Computed values

CoCuNb2 [I4/mmm], uniaxial [110] strain of +3%, laterally clamped by HSE06 => calculated band gap 0.00 eV
Ga4B2As5Sb [P3m1] by r²SCAN => bulk modulus 79 GPa
Cs2Na2HgSb2 [R-3m] by PBEsol => lowest zone-center optical phonon frequency (negative if imaginary) 19.01 1/cm
WSn2S4Se2 [P-1], P-1 order by PET-OMat-S (machine-learned potential) (remark: doubtful: it includes the strain energy of another functional's geometry) => ΔH_f -0.37 eV per atom
ordered In0.5Ga0.5As0.25Sb0.75 [P3m1] by PET-OMat-S (machine-learned potential) (remark: without LO-TO splitting) => maximum zone-center phonon frequency (no LO-TO splitting) 202 1/cm
lead selenide [I4/mmm] by r2SCAN+rVV10 => mean atomic volume 29.0 Å³/atom [experiment: PbSe (Fm-3m): volume 28.71 Å³/atom (diffraction)]
Au2Cs3I [C2/c] by r²SCAN => ΔH_f -0.83 eV per atom
CaCl8MgSr2 [Cmmm] by PET-OMat-S (machine-learned potential) => mean atomic volume 29.8 Å³/atom
Co4PtTi [F-43m], -1% isotropic strain within the (111) plane by EAM (force field) => mean atomic volume 12.4 Å³/atom
B5P2AsSb2 [P1], P1 order with 44% unlike pairs by AM05 (remark: doubtful: it includes the strain energy of another functional's geometry) => total-energy difference E − E(ordered C2) 7.657 meV/atom
AsCaCu4Sb [Cmmm] by OFR2 => reflectance at 589 nm 53.37 %, 589 nm refractive index 3.157, k (589 nm) 3.131, 193 nm refractive index 1.455, k (193 nm) 2.007
Ca2MgS3 [P-3m1] by WC => bulk modulus 66 GPa
PbY2Zn2 [P4/mbm] by r2SCAN+rVV10 => ΔH_f -0.53 eV per atom
AgCr2O8Sc [I-4m2] by PBEsol+DMFT => largest long-lived d-shell local moment in the paramagnetic state 0.000 Bohr magnetons, maximum equal-time d-shell moment 1.694 Bohr magnetons
OTi6 [P-31m], uniaxial [0001] strain of +2% by r²SCAN => strain averaged over the two transverse directions -0.431 %
PtSn4 [P3121] by r2SCAN+rVV10 => density of states N(E) averaged over approximately E_F ± 0.4 eV 0.367 states/eV per atom